Simulation summary

Compound  Symmetry  Case  Theory  Bulk modulus [GPa]  experiment
rock-salt potassium chloride  -  -  PBE  16  bulk modulus 17.5 GPa (rocksalt, 298 K, isothermal, from compiled compressibilities)
Cs₂HgO₂  No. 139  -  PET-OMAD-S (machine-learned potential)  24  -
GaAl₂SbP₂  No. 156  -  PET-OMat-S+D3(BJ) (machine-learned potential)  68  -
chalcopyrite lithium gallium telluride  -  at 0.5 GPa  PET-OMAD-S (machine-learned potential)  31  -
TaRhCo₂  No. 123  -  PBEsol  279  -
Sc₂GaC₂  No. 139  -  PBEsol  133  -
ScAlN2  C2/m  -  LDA  195  -
GaAl₂PAs₂  No. 119  -  PET-OMAD-S (machine-learned potential)  71  -
GaBAs₂  No. 115  -1.2% biaxial strain in the (001) plane  PBEsol  104  -
MgZn₂S₂Se  No. 119  -  PBEsol  67  -
MgCuO₂  No. 160  -  MACE-MPA-0 (machine-learned potential)  119  -
CuAg₃I₄  No. 215  -  GFN1-xTB (tight binding)  45  -
WIr₂Ti  No. 123  -  PET-MAD-S 1.6 (machine-learned potential)  234  -
alpha-molybdenum diboride  No. 191  at 10 GPa  PET-OMAD-S (machine-learned potential)  289  MoB2 (P6/mmm): bulk modulus 317 GPa (powder, synchrotron XRD in a diamond anvil cell to 32.1 GPa)
ZnAl2Se4  I-4  -  PET-OMAD-S (machine-learned potential)  41  bulk modulus 43.7 GPa (defect chalcopyrite, second-order Birch-Murnaghan fit, high-pressure X-ray diffraction)
TiCoBi  No. 216  -  LDA  148  -
InAl₂As₃  No. 156  -  PBEsol  66  -
rock-salt InN  Fm-3m  -  PET-OMAD-S (machine-learned potential)  172  bulk modulus 170 GPa
NbVCN  No. 156  -  PBEsol  312  -
TiNbCN  P4/mmm  -  r2SCAN  301  -
TaSiC₂  No. 156  -  PBEsol  208  -
ordered Cs₀.₇₅K₀.₂₅Br  No. 221  -  PBEsol  13  -
Rb₆Te₂Se  No. 71  -  PBEsol  14  -
KYS₂  No. 166  at 4 GPa  PBEsol  65  -